DFT results

* MgAgInSe3 (#8): PET-OMat-S+D3(BJ) (machine-learned potential) bulk modulus B 50 GPa
* Y4BS3 (Cmmm): PET-OMat-S (machine-learned potential) bulk modulus B 85 GPa
* SrGe2Sb2 (#12): N12 bulk modulus B 40 GPa
* RbTlIn2I4 (#10): r2SCAN bulk modulus B 15 GPa
* Au2PdSn (#119): PBEsol bulk modulus B 145 GPa
* Ag7Sn3 (C2/m): r2SCAN bulk modulus B 82 GPa
* CsPbBr3 (#63): PET-MAD-S 1.6 (machine-learned potential) bulk modulus B 17 GPa; vs expt.: CsPbBr3 (orange 3D perovskite, Pnma): bulk modulus 15 GPa (single crystal, high-pressure single-crystal XRD)
* NiCu2Al (#123): PBEsol bulk modulus B 170 GPa
* Mg5Pd (#123): PBEsol bulk modulus B 47 GPa
* Ca3Bi3As2PSeS2 (#1): MACE-MPA-0 (machine-learned potential) bulk modulus B 49 GPa
* FePd4 (#87): r2SCAN bulk modulus B 184 GPa
* HfNi2Te3 (C2/m): PBEsol bulk modulus B 57 GPa
* Sn2TiPtS4Te4 (#8): PET-MAD-S 1.6 (machine-learned potential) bulk modulus B 35 GPa
* ordered Ta0.5Nb0.5N (#189): PBEsol bulk modulus B 351 GPa
* Ti2NbAl3 (#65): PET-OMat-S (machine-learned potential) bulk modulus B 122 GPa
* V3W3Mo (#2): PBEsol bulk modulus B 263 GPa
* ScTi2Zn6 (#191): PBEsol bulk modulus B 106 GPa
* Pd4Cu3Sn2 (#12): SevenNet-l3i5 (machine-learned potential) bulk modulus B 130 GPa
* TaNbPdS6 (#8): rVV10 bulk modulus B 47 GPa
* Sr2La6LiMg3 (#107): PET-OMat-S (machine-learned potential) bulk modulus B 23 GPa
* TiRuFeGe (F-43m): PBEsol bulk modulus B 240 GPa
* Y2LuAu5 (#38): PBEsol bulk modulus B 101 GPa
* Sc3InBi2O4 (#38): PBEsol bulk modulus B 70 GPa
* Rb2SrSn2Se4 (#12): PET-OMat-S (machine-learned potential) bulk modulus B 18 GPa
* Fe2IrAl3 (P4/mmm): MACE-MPA-0 (machine-learned potential) bulk modulus B 163 GPa
* Sn3CSi12 (#42): PET-MAD-S 1.6 (machine-learned potential) bulk modulus B 82 GPa
* ordered Sc0.75Al0.25N (#215): HSE06 bulk modulus B 163 GPa
* CdHgZn3Se5 (Imm2): PBEsol bulk modulus B 60 GPa
* LaYCu2O4 (P-3m1): MACE-MPA-0 (machine-learned potential) bulk modulus B 110 GPa
* Mg2ScCu (#99): HSE06 bulk modulus B 52 GPa
* MnFeCo3PtNi2 (#10): PBEsol (remark: doubtful: it relaxed to a cell whose proportions differ from the given one's by over 8%) bulk modulus B 195 GPa
* Fe7Co2Al3 (#71): EAM (force field) bulk modulus B 140 GPa